First-principles data

KNaPH (space group P3m1, trigonal) by BLYP => volume 25 Å³ per atom
Ca2Rh2SnSiN2 (space group P21/m) by HSE06 hybrid DFT => volume 17 Å³ per atom
PtNi2 (space group I41/amd) by DFT (PBEsol) => volume 12 Å³ per atom
B19 MoIr (space group Pmma, orthorhombic) by DFT (PBEsol) => volume 15 Å³ per atom [measured: volume = 14.64 Å³/atom (diffraction)]
ZrSiTe (space group P4/nmm, tetragonal) by DFT-LDA => volume 20 Å³ per atom [measured: volume = 21.66 Å³/atom (295 K, diffraction)]
Sc3Zr (space group P4/mmm, tetragonal) by PET-OMat-S (machine-learned potential) => volume 24 Å³ per atom
La8Al2Sb2Se3S (space group C2/m) by r2SCAN meta-GGA => volume 31 Å³ per atom
YScTe3 (space group P21/m) by PET-OMAD-S (machine-learned potential) => volume 31 Å³ per atom
W2BC2 (space group Imm2, orthorhombic) by PET-MAD-S 1.6 (machine-learned potential) => volume 9 Å³ per atom
BaCaCoNaN (space group Imma, orthorhombic) by DFT (PBEsol) => volume 22 Å³ per atom
YTaO4 (space group I41md) by MACE-MPA-0 (machine-learned potential) => volume 14 Å³ per atom [measured: YTaO4 (P2/c): volume = 12.25 Å³/atom (diffraction)]
MoCoNi2Si5 (space group Imm2, orthorhombic) by PET-OMat-S (machine-learned potential) => volume 14 Å³ per atom
Ba2Sr2Ga12Al3In (space group I4mm) by PET-OMat-S (machine-learned potential) => volume 23 Å³ per atom
SnCo3Ge2 (space group P6/mmm, hexagonal) by DFT (PBEsol) => volume 14 Å³ per atom
TaWMo2 (space group Immm, orthorhombic) by PET-OMat-S (machine-learned potential) => volume 16 Å³ per atom
Cd4HgS4Se (space group Imm2, orthorhombic) by DFT (PBEsol) => volume 25 Å³ per atom